Calculated properties

Crystal & Space group & System & Method & Remark & Result & lab value \\
\hline
zircon ScVO$_4$ & - & carbon on the oxygen site (C$_{\mathrm{O}}$), site fraction 1/24 & HSE06 & - & theoretical max. energy gap near E$_F$ 2.569 eV; theoretical energy of the lowest unoccupied state relative to the highest occupied state 2.569 eV; total magnetization of the cell 2 μB; maximum spin magnetic moment on a single atom 0.685 μB & undoped ScVO4 (I41/amd): optical gap 3.49 eV (77 K, lowest band of the luminescence excitation spectrum) \\
SrCa$_2$WN$_4$ & No. 31 & potassium on the strontium site (K$_{\mathrm{Sr}}$), site fraction 1/4 & r2SCAN & - & theoretical max. energy gap near E$_F$ 3.039 eV; theoretical energy of the lowest unoccupied state relative to the highest occupied state 0.000 eV & - \\
BaSrAg$_2$Sb$_2$ & No. 164 & - & B1WC & - & theoretical max. energy gap near E$_F$ 0.662 eV; theoretical energy of the lowest unoccupied state relative to the highest occupied state 0.662 eV & - \\
Ba6Ni5O15 & R32 & neutral Ni vacancy (site 2 of 3), 26-atom cell & PBEsol+U & - & theoretical max. energy gap near E$_F$ 1.161 eV; theoretical energy of the lowest unoccupied state relative to the highest occupied state 0.000 eV & - \\
natisite-type Na$_2$TiGeO$_5$ & - & neutral titanium monovacancy (V$_{\mathrm{Ti}}$), 36-atom supercell & HSE06 & - & theoretical max. energy gap near E$_F$ 3.224 eV; theoretical energy of the lowest unoccupied state relative to the highest occupied state 0.391 eV; total magnetization of the cell 4 μB; maximum spin magnetic moment on a single atom 1.669 μB & - \\
CuNbO$_3$ & No. 2 & zinc on the copper site (Zn$_{\mathrm{Cu}}$), site fraction 1/6 & DSH & - & theoretical max. energy gap near E$_F$ 1.537 eV; theoretical energy of the lowest unoccupied state relative to the highest occupied state 1.537 eV; total magnetization of the cell 1 μB; maximum spin magnetic moment on a single atom 0.245 μB & undoped CuNbO3 (monoclinic, C2/m): band gap 2.0 eV \\
orthorhombic Cu$_2$ZnSiSe$_4$ & - & chromium on the silicon site (Cr$_{\mathrm{Si}}$), site fraction 1/4 & HSE06 & - & theoretical max. energy gap near E$_F$ 0.728 eV; theoretical energy of the lowest unoccupied state relative to the highest occupied state 0.567 eV; total magnetization of the cell 2 μB; maximum spin magnetic moment on a single atom 2.812 μB & undoped Cu2ZnSiSe4 (wurtz-stannite, Pmn21): band gap 2.2 eV (300 K, indirect) \\
cubic diamond (C) & - & substitutional nickel dopant (Ni$_{\mathrm{C}}$), site fraction 1/54 & r2SCAN & doubtful & theoretical max. energy gap near E$_F$ 1.102 eV & C (diamond, Fd-3m): band gap 5.47 eV (undoped) \\
Sr$_2$SnO$_4$ & No. 138 & silver on the strontium site (Ag$_{\mathrm{Sr}}$), site fraction 1/8 & r²SCAN+D3(BJ)-ATM & - & theoretical max. energy gap near E$_F$ 2.228 eV; theoretical energy of the lowest unoccupied state relative to the highest occupied state 0.000 eV & undoped Sr2SnO4 (Cmce): optical gap 4.6 eV (roughly, at an unstated temperature, by optical absorption) \\
Li$_2$MgMnF$_6$ & No. 146 & lead on the lithium site (Pb$_{\mathrm{Li}}$) (site 1 of 2), site fraction 1/8 & DD-RSH-CAM & - & theoretical max. energy gap near E$_F$ 5.132 eV; theoretical energy of the lowest unoccupied state relative to the highest occupied state 4.272 eV; total magnetization of the cell 19 μB; maximum spin magnetic moment on a single atom 4.538 μB & - \\
alpha-quartz GeO2 & P3121 & V substituting for Ge, 1 in 9 & HSE06 & - & theoretical max. energy gap near E$_F$ 2.867 eV; theoretical energy of the lowest unoccupied state relative to the highest occupied state 2.867 eV; total magnetization of the cell 1 μB; maximum spin magnetic moment on a single atom 0.794 μB & undoped GeO2 (hexagonal, quartz type, P3121): band gap 6.6 eV \\
CsLiTeCl6 & P312 & neutral Cs interstitial, 27-atom cell & r2SCAN & doubtful & theoretical max. energy gap near E$_F$ 2.552 eV; theoretical energy of the lowest unoccupied state relative to the highest occupied state 0.147 eV & - \\
LiScIrSb & F-43m & Na substituting for Li, 25% Na & HSE06 & - & theoretical max. energy gap near E$_F$ 1.248 eV; theoretical energy of the lowest unoccupied state relative to the highest occupied state 1.248 eV & - \\
RbIO$_3$ & No. 31 & phosphorus on the oxygen site (P$_{\mathrm{O}}$) (2-fold site), site fraction 1/24 & HSE06 & - & theoretical max. energy gap near E$_F$ 1.646 eV; theoretical energy of the lowest unoccupied state relative to the highest occupied state 1.579 eV; total magnetization of the cell 1 μB; maximum spin magnetic moment on a single atom 0.495 μB & undoped RbIO3 (R3m): band gap 4.0 eV (powder) \\
SrCaZnAs$_2$ & No. 36 & - & HSE06 & - & theoretical max. energy gap near E$_F$ 1.402 eV; theoretical energy of the lowest unoccupied state relative to the highest occupied state 1.402 eV & - \\
ordered Sn$_{0.5}$Ge$_{0.5}$O$_2$ & No. 65 & - & EV93 & - & theoretical max. energy gap near E$_F$ 1.519 eV; theoretical energy of the lowest unoccupied state relative to the highest occupied state 1.519 eV & - \\
HfGe$_3$O$_8$ & No. 10 & neutral oxygen monovacancy (V$_{\mathrm{O}}$) (site 2 of 4), 48-atom supercell & HSE06 & - & theoretical max. energy gap near E$_F$ 2.018 eV; theoretical energy of the lowest unoccupied state relative to the highest occupied state 2.018 eV & - \\
Sr$_2$HFCl$_2$ & No. 115 & - & PBE0 & - & theoretical max. energy gap near E$_F$ 6.385 eV; theoretical energy of the lowest unoccupied state relative to the highest occupied state 6.385 eV & - \\
Sr$_2$AlNbO$_6$ & No. 225 & ruthenium on the aluminum site (Ru$_{\mathrm{Al}}$), site fraction 1/4 & HSE06 & doubtful & theoretical max. energy gap near E$_F$ 1.220 eV & - \\
kesterite-type ZnCu$_{2}$GeS$_{4}$ & - & lead substitutional on copper (Pb$_\text{Cu}$) (site 1 of 2), on 1 of 8 sublattice sites & PBEsol & - & theoretical max. energy gap near E$_F$ 0.323 eV; theoretical energy of the lowest unoccupied state relative to the highest occupied state 0.000 eV & undoped ZnCu2GeS4 (I-4): band gap 2.07 eV (300 K, optical transmission) \\
Zn$_4$S$_2$SeTe & No. 25 & - & HSE06 & - & theoretical max. energy gap near E$_F$ 1.974 eV; theoretical energy of the lowest unoccupied state relative to the highest occupied state 1.974 eV & - \\
Sr$_2$VPO$_7$ & No. 8 & sodium on the strontium site (Na$_{\mathrm{Sr}}$), site fraction 1/6 & HSE06 & doubtful: the cell isn't fully relaxed & theoretical max. energy gap near E$_F$ 3.741 eV; theoretical energy of the lowest unoccupied state relative to the highest occupied state 1.294 eV; total magnetization of the cell 1 μB; maximum spin magnetic moment on a single atom 0.500 μB & - \\
BeHg$_6$Te$_7$ & No. 146 & neutral tellurium monovacancy (V$_{\mathrm{Te}}$) (site 1 of 3), 28-atom supercell & HSE06 & - & theoretical max. energy gap near E$_F$ 1.178 eV; theoretical energy of the lowest unoccupied state relative to the highest occupied state 1.178 eV & - \\
Hg$_6$ZnSe$_3$Te$_4$ & No. 8 & neutral interstitial selenium (Se$_{\mathrm{i}}$), 42-atom supercell & HISS & - & theoretical max. energy gap near E$_F$ 0.394 eV; theoretical energy of the lowest unoccupied state relative to the highest occupied state 0.394 eV & - \\
RbPtO6I & P312 & neutral O vacancy, 27-atom cell & vdW-DF-cx & doubtful & theoretical max. energy gap near E$_F$ 0.856 eV & - \\
ordered Cd$_{0.5}$Zn$_{0.5}$Te & No. 8 & lithium on the zinc site (Li$_{\mathrm{Zn}}$) (site 3 of 4), site fraction 1/12 & r2SCAN & - & theoretical max. energy gap near E$_F$ 1.177 eV; theoretical energy of the lowest unoccupied state relative to the highest occupied state 0.000 eV & - \\
ordered MoSe$_{1.25}$Te$_{0.75}$ & No. 6 & neutral tellurium monovacancy (V$_{\mathrm{Te}}$) (site 2 of 3), 24-atom supercell & rVV10 & - & theoretical max. energy gap near E$_F$ 0.217 eV; theoretical energy of the lowest unoccupied state relative to the highest occupied state 0.217 eV & - \\
Sc2In2AlN5 & R-3m & - & PBEsol & - & theoretical max. energy gap near E$_F$ 1.351 eV; theoretical energy of the lowest unoccupied state relative to the highest occupied state 1.351 eV & - \\
Sc3GaAl4N8 & Cm & neutral Sc interstitial, 32-atom cell & PBEsol & - & theoretical max. energy gap near E$_F$ 0.931 eV; theoretical energy of the lowest unoccupied state relative to the highest occupied state 0.000 eV & - \\
HgB$_2$SnO$_6$ & No. 148 & neutral oxygen monovacancy (V$_{\mathrm{O}}$), 40-atom supercell & evGW0@r²SCAN & - & theoretical max. energy gap near E$_F$ 3.660 eV; theoretical energy of the lowest unoccupied state relative to the highest occupied state 3.660 eV & - \\
Sn2Ge3Te5 & Cm & - & HSE06 & - & theoretical max. energy gap near E$_F$ 0.712 eV; theoretical energy of the lowest unoccupied state relative to the highest occupied state 0.712 eV & - \\
CsGaSe2 & C2 & - & DD-r²SCANH & - & theoretical max. energy gap near E$_F$ 4.503 eV; theoretical energy of the lowest unoccupied state relative to the highest occupied state 4.503 eV & - \\